{"formula": "Cd6SeS5", "sg": "P-62m", "xc": "PBEsol", "elastic modulus C33 [GPa]": 141.8, "elastic modulus C44 [GPa]": 7.22, "Poisson's ratio νH in the Hill approximation": 0.410, "polycrystalline longitudinal sound velocity [km/s]": 4.023, "transverse sound velocity vt of the polycrystalline aggregate [km/s]": 1.573, "elastic-constant Debye temperature TD [K]": 194.2}
{"formula": "MoSeTe", "sg": "R3m", "xc": "TM", "calculated direct gap Eg,dir [eV]": 1.308}
{"formula": "ordered AuTe0.5S1.5", "sg": "Cc", "xc": "PET-OMAD-S (machine-learned potential)", "remark": "without LO-TO splitting", "highest-frequency Γ mode without LO–TO splitting [cm⁻¹]": 347}
{"formula": "LaSbAs2O8", "sg": "I-4", "xc": "PBEsol", "E_form [eV atom⁻¹]": -1.8}
{"formula": "Pd5TiSi4", "sg": "P4/mmm", "xc": "HSEsol", "DOS near EF (about ±0.2 eV) [states/eV per atom]": 0.353, "DOS spin polarization near EF [%]": -0.49, "maximum site-projected spin moment [μ_B]": 0.982}
{"formula": "HgSnS2", "sg": "P3m1", "xc": "HSE06", "remark": "doubtful: it relaxed to a cell whose proportions differ from the given one's by over 8%", "me* [m_e]": 0.57}
{"formula": "Al3InSbAs3", "sg": "P3m1", "xc": "PBEsol", "remark": "without LO-TO splitting", "highest-frequency Γ mode without LO–TO splitting [cm⁻¹]": 367}
{"formula": "ordered SnSe1.75S0.25", "sg": "R3m", "xc": "HSE06", "calculated Eg [eV]": 1.1}
{"formula": "Y2CoPtB", "sg": "P4/mmm", "xc": "MACE-MPA-0 (machine-learned potential)", "remark": "without LO-TO splitting", "highest-frequency Γ mode without LO–TO splitting [cm⁻¹]": 697}
{"formula": "scheelite-type MoCaO4", "sg": "I4_1/a", "case": "biaxial ε∥ = +1%, (110) plane", "measured": "unstrained MoCaO4 (I41/a): volume 12.99 Å³/atom (298 K, diffraction)", "xc": "MACE-MPA-0 (machine-learned potential)", "average volume per atom [Å3/atom]": 14}
{"formula": "MgAg2ZrSe4", "sg": "I-42m", "xc": "PBEsol", "VRH shear modulus G [GPa]": 7.68, "Young's modulus E in the Hill approximation [GPa]": 21.98, "elastic modulus C11 [GPa]": 62.52, "elastic modulus C12 [GPa]": 54.39, "elastic modulus C13 [GPa]": 47.44}
{"formula": "ZnCl2", "sg": "P42/nmc", "measured": "ZnCl2 (P21/c): volume 25.10 Å³/atom (diffraction)", "xc": "HSE06+D3(BJ)", "average volume per atom [Å3/atom]": 24}